rock-salt EuS by B3LYP (remark: of the electrons alone, at long wavelengths) → refractive index 2.37, linear birefringence 0.000 [lab value: refractive index = 2.43 (at 589 nm)]
Mg2Cu (space group Fddd) by OFR2 → formation enthalpy -0.08 eV atom⁻¹ [lab value: formation enthalpy = -29.5 kJ/mol, or -0.102 eV/atom (orthorhombic, 298 K)]
T′-phase Nd2CuO4 by PBE0 (remark: 4f levels left out) → calculated electronic band gap 3.09 eV
rutile ZnF2 by revPBE (remark: the highest of several in any direction) → LO phonon frequency at Γ 443 cm^-1
β′-CuZn by optB88-vdW → unit-cell edge length a 2.961 Å [lab value: a = 2.94 Å (β', B2, phase below 450 °C)]
Cr5 Ge3 (space group I4/mcm) by revPBE+D3 → volume per atom 12.3 Å^3/atom
A15 Cr3Ga (space group Pm-3n) by r2SCANh → formation enthalpy -0.06 eV atom⁻¹ [lab value: formation enthalpy = -0.122 eV per atom (give or take 0.019, by high-temperature direct synthesis calorimetry)]
antifluorite K2Se (space group Fm-3m) by GGA-PBE → formation enthalpy -1.11 eV atom⁻¹ [lab value: formation enthalpy = -375 kJ/mol, or -1.3 eV/atom (cubic)]
SmRh2 (space group Fd-3m) by optB86b-vdW → volume per atom 17.9 Å^3/atom [lab value: volume = 17.86 Å³/atom (diffraction)]
O18 Se5 Sr2 V3 (space group Pnma) by LAK → volume per atom 14.8 Å^3/atom [lab value: volume = 14.57 Å³/atom (293 K, diffraction)]
rock-salt UO by optB88-vdW → total magnetic moment per atom 1.03 μ_B/atom
Cd1 O3 Si1 (space group P21/c) by HSEsol → calculated direct band gap 4.46 eV [lab value: band gap = 5.1 eV (powder, 10 K, synchrotron UV-VUV luminescence excitation edge)]
Ba5In4Te4S7 (space group Imm2) by LDA → volume per atom 29.7 Å^3/atom [lab value: volume = 31.43 Å³/atom (293 K, diffraction)]
Be3Mn4Si3O12S (space group P-43n) by r2SCAN+D4 → bulk elastic modulus 124 GPa [lab value: bulk modulus = 111 GPa (helvite, single crystal, single-crystal compression)]
F5 Nb1 (space group C2/m) by OFR2 → volume per atom 14.0 Å^3/atom [lab value: volume = 14.72 Å³/atom (diffraction)]
Ni1 O6 Ta2 (space group P42/mnm) by r2SCANh → Debye temp. 506 K
scacchite (MnCl2) (space group R-3m) by revPBE → unit-cell edge length a 3.758 Å, cell length c 23.743 Å [lab value: a = 3.69, c = 17.52 Å (scacchite, X-ray powder diffraction)]
rock-salt HfC (space group Fm-3m) by GGA-PBEsol → volume per atom 12.2 Å^3/atom
wurtzite AlN (space group P63mc) by HSE06 → volume per atom 10.4 Å^3/atom [lab value: volume = 10.43 Å³/atom (diffraction)]
Br2 Ti1 (space group P-3m1) by r2SCAN0 (remark: in its own antiferromagnetic order) → total magnetic moment per atom 0.00 μ_B/atom
C15 ZrV2 (space group Fd-3m) by revPBE → formation enthalpy 0.05 eV atom⁻¹
alpha-K2Hg3Sn2S8 by MS2 → volume per atom 28.4 Å^3/atom [lab value: volume = 27.20 Å³/atom (293 K, diffraction)]
Ca3WO6 (space group P21/c) by GGA-PBEsol → volume per atom 12.7 Å^3/atom [lab value: volume = 12.91 Å³/atom (diffraction)]
In1 K1 O6 Te2 (space group Pnma) by SCAN → volume per atom 16.1 Å^3/atom [lab value: volume = 16.01 Å³/atom (298 K, diffraction)]
1T-CrTe2 by vdW-DF2 → vL 2.74 km/s, vT 1.39 km/s, Debye temp. 142 K
KAg2PS4 (space group I-42m) by GGA-PBEsol → unit-cell edge length a 6.500 Å, cell length c 8.293 Å [lab value: a = 6.647, c = 8.169 Å (diffraction)]
CaAl2Si2O7(OH)2·H2O (space group Cmcm) by BEEF-vdW → unit-cell edge length a 5.915 Å, b-axis length 8.935 Å, cell length c 13.282 Å [lab value: a = 5.854, b = 8.797, c = 13.139 Å (diffraction, on the paper's own axes)]
brucite (Mg(OH)2) by PBE0 (remark: the highest polar mode's) → Γ-point TO mode frequency 3903 cm^-1
euclase (BeAlSiO4(OH)) by SCAN → unit-cell edge length a 4.622 Å, b-axis length 14.293 Å, cell length c 4.770 Å, unit-cell angle β 100.26 ° [lab value: c = 4.633 Å (euclase, monoclinic, single crystal, 300 K, P21/a setting, single-crystal XRD, on the paper's own axes)]
NaClO3 (space group P213) by PBE0 → formation enthalpy -0.63 eV atom⁻¹ [lab value: formation enthalpy = -365.8 kJ/mol (cubic)]
Cu3 K1 S2 (space group C2/m) by GGA-PBE → unit-cell edge length a 14.644 Å, b-axis length 3.915 Å, cell length c 8.370 Å, unit-cell angle β 113.42 ° [lab value: a = 14.773, b = 3.946, c = 8.182 Å (single crystal, X-ray diffraction, on the paper's own axes)]
TiMn2 Laves phase by optB86b-vdW → volume per atom 12.3 Å^3/atom [lab value: volume = 13.27 Å³/atom (diffraction)]